DFT results

HSEsol gives CdZn3Se4 in P-43m, cubic a computed band gap Eg of 2.04 eV. Measurements on CdZn3Se4 (alloy, F-43m) find a band gap of 2.46 eV (film, 15 K, photoluminescence). Eliashberg theory (on r2SCAN's linear response, with PBEsol's spin-orbit correction) gives CeMg4Rh2 in P42/mnm an electronic heat capacity coefficient calculated with r2SCAN, after any correction for spin-orbit interaction of 15.63 mJ/(mol K²), a Tc (anisotropic Eliashberg, r2SCAN, any SOC correction included) of 0.4 K, an electron-phonon mass enhancement parameter λ at the r2SCAN level, after any spin-orbit coupling correction of 0.42, a r2SCAN-based isotropic Migdal–Eliashberg critical temperature corrected for spin-orbit interaction where applicable of 0.3 K, a London magnetic penetration depth of the defect-free crystal (r2SCAN plus any SOC correction) of 65 nm and a clean-limit coherence length (r2SCAN, with any SOC correction) of 1380 nm.